| Crystal | Space group | Case | Functional | Remark | Result | observed |
|---|---|---|---|---|---|---|
| Ge2C | I41/amd | neutral O interstitial, 30-atom cell | GFN1-xTB (tight binding) | - | density of states within about 0.4 eV of the Fermi level 0.066 states/eV per atom | - |
| double perovskite CoMoO6Sr2 | I4/m | - | AM05 | not the ground state | density of states within about 0.4 eV of the Fermi level 0.336 states/eV per atom; spin polarisation near the Fermi level -79.52 %; largest spin moment on one atom 2.584 μB | - |
| HfFe6Ge4Si2 | P6/mmm | Zn substituting for Fe, 1 in 18 | optB86b-vdW | doubtful | density of states within about 0.4 eV of the Fermi level 0.817 states/eV per atom; spin polarisation near the Fermi level -8.73 %; net spin moment of the cell 3.1 μB; largest spin moment on one atom 1.674 μB | - |
| BC4CuN4 | P-43m | zinc substitutional on carbon, 1 in 16 | DFT (LDA) | - | net spin moment of the cell 2 μB; largest spin moment on one atom 1.544 μB | - |
| elpasolite CuF6NaRb2 | - | cadmium substitutional on copper, 1 in 4 | DFT-r2SCAN | - | substitution energy 0.60 eV | - |
| B2GeMn5 | Fmmm | - | DFT-r2SCAN | - | density of states within about 0.4 eV of the Fermi level 0.527 states/eV per atom; spin polarisation near the Fermi level 33.97 %; largest spin moment on one atom 2.437 μB | - |
| ordered Cd0.875Zn0.125S | Amm2 | gallium substitutional on cadmium (site 2 of 5), 1 in 14 | SOGGA | doubtful: it includes the strain energy of another functional's geometry | substitution energy 0.63 eV | - |
| Y4CuIn | P21/m | Sr substituting for Y (12-fold site), 1 in 16 | DFT-r2SCAN | - | density of states within about 0.4 eV of the Fermi level 0.872 states/eV per atom | - |
| AuC2Cr4Ga | P-6m2 | selenium substitutional on carbon, 1 in 8 | DFT-PBEsol | doubtful: the cells may be in different spin or electronic states, so their differences needn't come from the stated change | density of states within about 0.4 eV of the Fermi level 0.947 states/eV per atom | - |
| Hf5TaFe4 | P4/mmm | (110) surface, 6.6 Å film | DFT-PBEsol | - | work function 4.29 eV | - |
| K2LaReN4 | I-4 | (100) surface, 15.2 Å film | DFT-r2SCAN | - | mean distance to the nearest neighbour 2.100 Å; distance between the film's outermost nuclei 13.40 Å; shortest distance between two atoms 1.793 Å | - |
| HTe2V | R3m | niobium substitutional on vanadium, 1 in 13 | DFT-r2SCAN | - | theoretical widest gap near the Fermi level 0.852 eV; theoretical gap between filled and empty levels 0.852 eV | - |
| BeHg5Te6(010) | Cm | 6.7 Å film | DFT-PBEsol | - | theoretical band gap 1.06 eV | - |
| Ga3PSb2 | R3 | neutral oxygen in an interstitial position, 24-atom cell, from the pure elements | DFT (LDA) | doubtful: it includes the strain energy of another functional's geometry | formation energy -2.44 eV | - |
| ordered Hf0.5Zr0.5S1.5Te0.5 | P-3m1 | chlorine substitutional on sulfur (site 3 of 3), 1 in 18 | optB88-vdW | - | density of states within about 0.4 eV of the Fermi level 0.283 states/eV per atom | - |
| Ni2SeY2 | R-3m | - | DFT-r2SCAN | - | lattice constant a 3.936 Å; lattice constant c 22.66 Å; density 6.131 g/cm³; mean distance to the nearest neighbour 2.664 Å; shortest distance between two atoms 2.276 Å | - |
| LaYLu4N6 | C2 | - | DFT-r2SCAN | - | density 9.710 g/cm³; mean distance to the nearest neighbour 2.358 Å; lattice constant a 5.970 Å; lattice constant b 10.34 Å; lattice constant c 5.947 Å; β of the conventional cell 109.4 ° | - |
| Ge3NTi5 | P63/mcm | neutral titanium monovacancy (8-fold site), 36-atom cell | DFT-HSE06 | - | density of states within about 0.4 eV of the Fermi level 0.439 states/eV per atom | - |
| MoO5V | P4/n | chromium substitutional on vanadium, 1 in 4 | rVV10 | - | density of states within about 0.4 eV of the Fermi level 0.205 states/eV per atom; spin polarisation near the Fermi level 59.90 %; net spin moment of the cell 4.906 μB; largest spin moment on one atom 1.415 μB | - |
| HfNiSi3Ti | Amm2 | - | DFT-r2SCAN | - | density of states within about 0.2 eV of the Fermi level 0.677 states/eV per atom | - |
| KLaS2 | R-3m | titanium substitutional on lanthanum, 1 in 7 | r2SCAN+rVV10 | doubtful | theoretical widest gap near the Fermi level 1.669 eV | KLaS2 (R-3m): band gap = 3.82 eV (doped, band edge in photoluminescence excitation) |
| ordered AlP0.125As0.625Sb0.25 | Cm | neutral arsenic monovacancy (site 4 of 5), 32-atom cell, from the pure elements | SevenNet-0 (machine-learned potential) | - | formation energy 2.87 eV | - |
| orthorhombic LaLuO3 | - | barium substitutional on lanthanum, 1 in 8 | DFT-r2SCAN | - | theoretical widest gap near the Fermi level 4.664 eV; theoretical gap between filled and empty levels 0.000 eV | undoped LaLuO3 (perovskite, Pnma): optical gap = 5.6 eV |
| CaNbO8VZr | I-4m2 | - | BEEF-vdW | - | volume 13.7 Å³ per atom | - |